{"compound": "wolframite-type gallium tantalate", "space_group": "P2/c, No. 13", "system": "uniaxially strained by -1% along [100]", "method": "r2SCAN+D3(BJ)", "calculated band gap [eV]": 4.07, "lab value": "unstrained GaTaO4 (P2/c): band gap 4.61 eV (powder, diffuse reflectance)"}
{"compound": "BaSrMgAs2", "space_group": "Cmc2_1, No. 36", "method": "HSE06", "calculated band gap [eV]": 1.57}